DFT results

## TiN (P-6m2, no. 187)
DFT-PBEsol results
volumetric mass density: 5.376 g cm⁻³
nearest-neighbor distance averaged over all atoms: 2.130 angstrom
lattice parameter a: 2.872 angstrom
lattice parameter c: 2.675 angstrom
shortest Ti nearest-neighbor distance: 2.130 angstrom
experiment: TiN (Fm-3m): density 5.43 g/cm³ (theoretical density)

## h-BN
DFT (LDA) results
average volume per atom: 8.6 Å³/atom
experiment: volume 9.04 Å³/atom (diffraction)

## orthorhombic tridymite (SiO2) (C2221, no. 20)
BKS (force field) results
average volume per atom: 14.8 Å³/atom
experiment: volume 15.08 Å³/atom (diffraction)

## WMoN2 (Pmm2), -1% biaxial strain in the (010) plane
DFT-PBE results
average volume per atom: 10.1 Å³/atom

## BaSrZr2O6 (P4/mmm, no. 123)
PET-OMAD-S (machine-learned potential) results
Voigt–Reuss–Hill shear modulus: 89.23 GPa
polycrystalline Young's modulus (Hill): 224.6 GPa
elastic stiffness c11: 314.3 GPa
elastic stiffness c12: 75.98 GPa
elastic stiffness c13: 74.91 GPa
elastic stiffness c33: 314.2 GPa

## HfMoN2 (P4/nmm, no. 129)
DFT-PBE results
average volume per atom: 10.9 Å³/atom

## PtSe2 (Pa-3, no. 205)
DFT (LDA) results
average volume per atom: 19.0 Å³/atom
experiment: PtSe2 (P-3m1): volume 20.18 Å³/atom (diffraction)

## GeSc2Te4 (R-3m, no. 166)
rVV10 results
Voigt–Reuss–Hill shear modulus: 19.36 GPa
polycrystalline Young's modulus (Hill): 48.81 GPa
elastic stiffness c11: 71.87 GPa
elastic stiffness c12: 19.90 GPa
elastic stiffness c13: 18.63 GPa

## KLiTa2O6 (R3, no. 146), ε_biax = -1.5% in the (0001) plane
DFT-r2SCAN results
elastic strain energy: 3.366 meV per atom
mean in-plane stress (negative in compression): -2.927 GPa

## Mg2SnSiN4 (Ama2)
DFT (LDA) results
electron effective mass m*: 0.23 m_e

## Al4P2AsSb (P-42m, no. 111)
DFT-PBE results
enthalpy of formation: -0.42 eV atom⁻¹

## B2 NiAl (Pm-3m, no. 221)
DFT-PBEsol results
νH: 0.301
polycrystalline longitudinal elastic wave velocity vl: 6.777 km s⁻¹
speed of sound (shear waves, polycrystal): 3.613 km s⁻¹
elastic Debye temperature θD: 528.8 K
experiment: Poisson's ratio 0.318 (ultrasonic pulse-echo)

## MnFe2Pt4Co5 (Pmmm)
SevenNet-l3i5 (machine-learned potential) results
average volume per atom: 12.7 Å³/atom

## Fe3CoNi8 (Pmmm, no. 47), -2.25% biaxial strain parallel to (100), zero out-of-plane strain
DFT-PBEsol results
density of electronic states g(E) within roughly 0.4 eV on either side of the Fermi level: 0.825 states/eV per atom
DOS spin polarization near EF: -51.50 %
maximum atom-resolved spin moment: 2.748 Bohr magnetons
elastic strain energy: 18.16 meV per atom
mean in-plane stress (negative in compression): -12.79 GPa

## InCu7O4 (C2/m, no. 12)
DFT-r2SCAN results
remark: without LO-TO splitting
maximum zone-center phonon frequency (no LO-TO splitting): 657 cm^-1

## SnSb2Te4, 2D sheet, ε_biax = -0.8% in plane
PBE+SOC results
calculated minimum direct energy gap: 0.571 eV

## PtTe2, sheet
DFT-PBE results
ionization potential: 4.80 eV

## Sb2Se5 (Fdd2, no. 43)
HSE03 results
calculated minimum direct energy gap: 1.838 eV

## ordered Ga0.75Al0.25As (I-42m, no. 121), ε_biax = +1.5% in the (100) plane
DFT-r2SCAN results
lowest zone-centre optic mode frequency (negative when imaginary): 84.71 cm^-1

## wurtzite ZnTe (P63mc)
DFT (LDA) results
remark: without LO-TO splitting
maximum zone-center phonon frequency (no LO-TO splitting): 191 cm^-1
experiment: ZnTe (zinc blende, F-43m): highest zone-centre phonon 177 cm⁻¹ (single crystal, 300 K, off-resonance Raman)

## ordered In0.5Al0.5Sb (P-4m2, no. 115)
DFT (LDA) results
lattice parameter a: 4.454 angstrom
lattice parameter c: 6.270 angstrom
volumetric mass density: 5.144 g cm⁻³
nearest-neighbor distance averaged over all atoms: 2.696 angstrom
shortest In–neighbor distance in the first coordination shell: 2.781 angstrom
maximum first-shell In–neighbour separation r_max: 2.781 angstrom

## Sn8S3Se5 (C2/m)
PET-MAD-S 1.6 (machine-learned potential) results
lowest zone-centre optic mode frequency (negative when imaginary): -81.41 cm^-1

## LiY2Si2 (P4/mbm, no. 127)
DFT-PBE results
average volume per atom: 21.4 Å³/atom

## SnGe2Te3 (Cm, no. 8)
DFT-PBEsol results
enthalpy of formation: -0.16 eV atom⁻¹

## In4TeSeS2 (P3m1, no. 156)
PBE+D3(BJ) results
average volume per atom: 28.9 Å³/atom

## SrRuSe3 (Pm-3m, no. 221)
DFT-PBE results
average volume per atom: 24.7 Å³/atom

## Zr3GeO8 (I-42m), +2% uniaxial strain along [110]
HSE06@PBE results
calculated minimum direct energy gap: 6.069 eV

## α-LiBi, ε = +2.4% along [100], all other strain components zero
MACE-MPA-0 (machine-learned potential) results
remark: without LO-TO splitting
maximum zone-center phonon frequency (no LO-TO splitting): 228 cm^-1

## Mg3PbO4 (I4mm, no. 107)
rev-vdW-DF2 results
average volume per atom: 12.1 Å³/atom

## RuVCN (P63mc, no. 186)
SevenNet-l3i5 (machine-learned potential) results
lowest zone-centre optic mode frequency (negative when imaginary): -102.6 cm^-1

## In4GaAl2P7 (R3m), -1% uniaxial strain along [0001]
MACE-MPA-0+D3(BJ) (machine-learned potential) results
average volume per atom: 23.3 Å³/atom

## KRbAl2Ge2O8 (P3, no. 143), ε_biax = +2% in the (0001) plane
DFT-PBEsol results
calculated band gap: 3.53 eV